Simulation summary

Experiment gives CrTe1.5 (alloy, P-31c) a saturation moment per atom of 0.72 μB (5 K, magnetisation isotherm). DFT (PBEsol) predicts that Cr2Te3 (space group R-3) has a total magnetic moment per atom of 1.21 μB/atom.
DFT (r2SCAN) gives intermetallic UAgAl (space group P6$_3$/mmc) a total magnetic moment per atom of 1.07 μB/atom.
DFT (r2SCAN) predicts that AmOCl (space group P4/nmm) has a total magnetic moment per atom of 2.00 μB/atom.
hybrid DFT (HSE06) predicts that intermetallic Ti$_3$PtAu$_2$ (space group P4/mmm) has a total magnetic moment per atom of 0.56 μB/atom.
Experimentally, unstrained VMnFeGa (alloy, disordered L2_1-type Heusler, Fe/Mn mixed 50:50, Fm-3m) has a saturation moment per atom of 0.23 μB (5 K, isothermal magnetization). DFT (PBEsol) gives intermetallic VMnFeGa (space group F$\bar{4}$3m) (+2.4% uniaxial strain along [111]) a total magnetic moment per atom of 0.23 μB/atom.
hybrid DFT (HSE06) predicts that intermetallic CoNi$_4$Fe$_3$ (space group I4/mmm) (on the lattice of CoPt4Fe3) (remark: doubtful: the cells may be in different spin or electronic states, so their differences needn't come from the stated change) has a total magnetic moment per atom of 1.64 μB/atom.
DFT (PBEsol) predicts that intermetallic FePt$_3$Pd$_3$ (space group Cm) has a total magnetic moment per atom of 0.64 μB/atom.
SCAN predicts that the nickel zirconium tin oxide Ni$_2$ZrSnO$_6$ (space group R3) (spins alternating (0001) planes) has a total magnetic moment per atom of 0.00 μB/atom.
PBEsol+SOC gives scheelite-type SmAsO$_4$ a total magnetic moment per atom of 0.83 μB/atom.
LDA (VWN) gives TiCoCu (space group I4mm) a total magnetic moment per atom of 0.00 μB/atom.
hybrid DFT (HSE06) gives Ag2Cr2SnS6 (space group C2/m) (C2/m order with 67% unlike pairs) a total magnetic moment per atom of 0.55 μB/atom.
BLYP+SOC predicts that intermetallic UPtSn (space group P$\bar{6}$2m) has a total magnetic moment per atom of 0.73 μB/atom.
DFT (PBEsol) gives Co2Sn3 (space group P-4c2) (-1% biaxial strain in the (001) plane) (remark: doubtful) a total magnetic moment per atom of 0.17 μB/atom.
MVS gives intermetallic Nd$_2$MnReSn$_2$ (space group P$\bar{4}$m2) (remark: doubtful) a total magnetic moment per atom of 1.65 μB/atom.
DFT (r2SCAN) predicts that intermetallic ErV$_2$ (space group P6/mmm) has a total magnetic moment per atom of 0.99 μB/atom.
DFT (r2SCAN) predicts that intermetallic Mn$_2$Fe$_5$Pd$_3$ (space group P2/m) has a total magnetic moment per atom of 2.35 μB/atom.
DFT (PBEsol) gives FePtNi4 (space group Cmmm) (+3% biaxial strain in the (100) plane) a total magnetic moment per atom of 0.97 μB/atom.
DFT (PBEsol) predicts that CeYLi4In2 (space group P4/mmm) (remark: doubtful) has a total magnetic moment per atom of 0.11 μB/atom.
DFT-LDA predicts that Mn2ZnC (space group R-3m) has a total magnetic moment per atom of 0.94 μB/atom.
DFT (r2SCAN) gives intermetallic Fe$_3$Pd$_3$Pt$_2$Ni$_2$ (space group Pm) (+5.4% shear strain between [100] and [010]) a total magnetic moment per atom of 1.24 μB/atom.
In experiments on MnAlGe (Cu2Sb type, P4/nmm), the saturation moment per atom is 0.567 μB (spontaneous moment). HISS gives the manganese aluminum germanide MnAlGe (space group Pmmn) (spins up-up-down-down) a total magnetic moment per atom of 0.00 μB/atom.
DFT-LDA gives U$_3$Si$_2$C$_2$ (space group I4/mmm) a total magnetic moment per atom of 0.43 μB/atom.
DFT-LDA predicts that the manganese nickel zinc carbide Mn$_2$NiZnC (space group P4/mmm) (spins parallel) has a total magnetic moment per atom of 0.77 μB/atom.
optPBE-vdW predicts that intermetallic Fe$_2$CoMn$_3$ (space group P2/m) (on the lattice of Fe2CoPt3) has a total magnetic moment per atom of 2.90 μB/atom.
EV93 predicts that Gd2Pd6In (space group P-3m1) has a total magnetic moment per atom of 1.58 μB/atom.
PBEsol+SOC gives Pt3PdCo4 (space group P4mm) (spins ferromagnetic) a total magnetic moment per atom of 1.05 μB/atom.
DFT (PBEsol) gives the iron cobalt aluminum carbide Fe$_2$CoAlC (space group P4/mmm) (at 1.5 GPa) a total magnetic moment per atom of 0.36 μB/atom.
DFT (PBEsol) gives the calcium osmium bismuth oxide Ca$_2$OsBiO$_6$ (space group R$\bar{3}$) (-3% biaxial strain in the (0001) plane, other dimensions held) a total magnetic moment per atom of 0.29 μB/atom.
DFT (PBEsol) predicts that intermetallic WPt$_2$Co (space group Cmcm) (at 4 GPa) has a total magnetic moment per atom of 0.10 μB/atom.
DFT-LDA gives PuNTe (space group P4/nmm) (+2% biaxial strain in the (001) plane) a total magnetic moment per atom of 1.16 μB/atom.
DFT (r2SCAN) gives Ni8Zn (space group I4/mmm) (+2% uniaxial strain along [110], other dimensions held) a total magnetic moment per atom of 0.52 μB/atom.
DFT (r2SCAN) gives intermetallic SrFeAl$_2$ (space group Cmcm) (remark: not the ground state) a total magnetic moment per atom of 0.56 μB/atom.